## rutile GeO2 (P42/mnm), -1% uniaxial strain along [001]
GW (G0W0@HSE06) results
computed VBM–CBM gap: 4.9 eV
expt.: unstrained GeO2 (rutile, P42/mnm): band gap 4.68 eV (10 K, optical absorption)